DFT results

When cubic MnPd (space group Pm-3m, #221) is calculated with revPBE+D3, the heat of formation is -0.28 eV per atom.

When orthorhombic GdMnO3 is calculated with AM05, the Gd spin moment is 6.75 Bohr magnetons and the Mn spin moment is 3.19 Bohr magnetons.

We ran r2SCAN+D3 on rock salt NbC (space group Fm-3m, #225) and found that its shear modulus (isotropic average) is 221 GPa, its isotropic Young's modulus is 539 GPa, its polycrystalline Poisson's ratio ν is 0.220, its elastic stiffness c11 is 704 GPa, its elastic stiffness c12 is 128 GPa and its elastic stiffness c13 is 128 GPa. When it is measured, the shear modulus is 188 GPa (B1, 300 K), the Young's modulus is 580 GPa, the Poisson's ratio is 0.22 (experiment of Brown et al. 1966), the C11 is 620 GPa (rock salt, single crystal) and the C12 is 200 GPa (rock salt, single crystal).

When CuAl2-type FeGe2 is calculated with DFT-PBE, the heat of formation is -0.07 eV per atom.